Calculated properties

Q: What does TPSSh give for Al<sub>2</sub>SSe<sub>2</sub> [Cc]?
A: The calculated bandgap energy is 3.59 eV.

Task: estimate the HSE result for ZrCrNi<sub>4</sub>Te<sub>6</sub> [Pm] (remark: doubtful).
Answer: calculated bandgap energy 0.00 eV

Q: What does HSE06+D3(BJ) give for 1T-HfTe<sub>2</sub> (under uniaxial strain of +1.6% in the [11-20] direction)?
A: The calculated bandgap energy is 0.00 eV.

Q: What does evGW@r2SCAN give for KAgHgS<sub>2</sub> [C2/m] (biaxial ε<sub>∥</sub> = -3%, (010) plane)?
A: The calculated bandgap energy is 1.23 eV.

Task: estimate the PBEsol0 result for Hg<sub>3</sub>SeTe<sub>2</sub> [Cm] (Cm-type ordering).
Answer: calculated bandgap energy 0.57 eV

Task: estimate the DFT-LDA result for Sc<sub>6</sub>SeTe<sub>8</sub> [P3m1] (biaxial ε<sub>∥</sub> = +1%, (0001) plane).
Answer: calculated bandgap energy 0.48 eV

Q: What does r²SCAN give for SrMoO<sub>3</sub> [Imma] ([100], [001] shear strain component = +6.75%)?
A: The calculated bandgap energy is 0.00 eV.

Q: What does rMS-RPBEl give for Ag<sub>2</sub>SiS<sub>3</sub> [P2<sub>1</sub>/c] (under uniaxial strain of +2% in the [010] direction)?
A: The calculated bandgap energy is 1.69 eV.

Q: What does r²SCAN give for Sc<sub>5</sub>In<sub>2</sub>N<sub>7</sub> [C2/m] (C2/m-ordered, unlike-pair fraction 48%)?
A: The calculated bandgap energy is 1.38 eV.

Q: What does HSE give for CdHg<sub>3</sub>Zn<sub>4</sub>Se<sub>8</sub> [P3m1] (in the CdHg<sub>3</sub>Zn<sub>4</sub>S<sub>8</sub> lattice)?
A: The calculated bandgap energy is 0.94 eV.

Task: estimate the r²SCAN result for Zr<sub>3</sub>TaMn<sub>8</sub> [R3m] (NSP calculation).
Answer: calculated bandgap energy 0.00 eV

Task: estimate the BEEF-vdW result for A15 V<sub>3</sub>Sn (under uniaxial strain of -2.4% in the [111] direction).
Answer: calculated bandgap energy 0.00 eV
As measured, unstrained V3Sn (Pm-3n) has a band gap of 0 eV (a metal, no gap).

Task: estimate the GGA-PBEsol result for PdCu<sub>3</sub>Au [Cm].
Answer: calculated bandgap energy 0.00 eV

Q: What does GGA-PBEsol give for MgTa2S4 [Imm2] (at 16 GPa) (remark: doubtful: the gap is so narrow that the bands may be crossed or inverted)?
A: The calculated bandgap energy is 0.13 eV.

Task: estimate the r²SCAN result for HfCrNi<sub>6</sub> [Pmm2] (in the TaCrNi<sub>6</sub> lattice).
Answer: calculated bandgap energy 0.00 eV

Q: What does TPSSh give for Cs<sub>4</sub>AuH<sub>3</sub> [Pmmm]?
A: The calculated bandgap energy is 2.55 eV.

Q: What does TM give for NaUO<sub>3</sub> [Pm-3m]?
A: The calculated bandgap energy is 0.96 eV.

Q: What does GW (G0W0@PBEsol) give for SrCaPb2Te4 [Imma] (Imma order with 62% unlike pairs)?
A: The calculated bandgap energy is 1.60 eV.

Task: estimate the WC result for AgYS<sub>2</sub>O<sub>8</sub> [C2/m] (in the AgInS<sub>2</sub>O<sub>8</sub> lattice).
Answer: calculated bandgap energy 3.57 eV

Q: What does DFT-LDA give for Mo<sub>2</sub>N [I4<sub>1</sub>/amd] (ε = +2.4% along [110], all other strain components zero)?
A: The calculated bandgap energy is 0.00 eV.
Experimentally, unstrained Mo2N (phase not stated) has a band gap of 0 eV (a metal, no gap).

Q: What does HSE give for MgPtF<sub>6</sub> [P-31c]?
A: The calculated bandgap energy is 4.62 eV.

Task: estimate the DFT-LDA result for In2Zr2Se3S3 [Pm] (+2% biaxial strain in the (001) plane).
Answer: calculated bandgap energy 0.00 eV

Q: What does HSE give for PdSiTe [Pca2<sub>1</sub>] (biaxial ε<sub>∥</sub> = +1%, (100) plane)?
A: The calculated bandgap energy is 0.00 eV.

Q: What does HSE give for PbHg<sub>4</sub>Se<sub>5</sub> [I-4m2]?
A: The calculated bandgap energy is 0.50 eV.